First-principles data

compound, space group, system, theory, CBM depth below vacuum [eV], expt.
SnSe2, -, 2D form, revTPSS, 5.3, -
rock salt ZnO(001) surface, "Fm-3m, no. 225", slab thickness = 4.3 Å, PBE+D3(BJ), 4.4, ZnO (P63mc): electron affinity 4.17 eV (conduction band minimum relative to vacuum)
GaInSTe(100) surface, "Pmn2_1, no. 31", slab thickness = 4.1 Å, PBE0@PBE, 4.3, -
BaSeS(010) surface, "Cc, no. 9", slab thickness = 9.6 Å, PBE+D3, 2.9, -
w-BN, P63mc, "(10-10) surface, 4.4 Å film", HSEsol, 0.9, "BN (cubic, F-43m): electron affinity -0.3 eV"
ordered Ga0.6Al0.4Sb(100) surface, "Imm2, no. 44", slab thickness = 4.3 Å, PBEsol, 3.8, -
ScKO2(11-20) surface, "R-3m, no. 166", slab thickness = 6.4 Å, PBEsol, 1.1, -
alpha-Sn, Fd-3m, "(110) surface, 11.6 Å film, hydrogen-capped", PBE, 4.1, -
Ir2SbAsS2, P21, "(001) surface, 5.9 Å film", PBEsol, 4.5, -
ordered Sn0.5Ge0.5O2(001) surface, "I4_1/a, no. 88", slab thickness = 10.7 Å, HSE06@PBE, 6.1, -
orthorhombic GeS, Pnma, "sheet, 1 layer", TPSS, 3.3, GeS (Pnma): electron affinity 4.11 eV (photoemission ionisation energy minus band gap)
α-V2O5(010) surface, "Pmmn, no. 59", slab thickness = 17.5 Å, LDA, 6.1, V2O5 (Pmmn): electron affinity 6.46 eV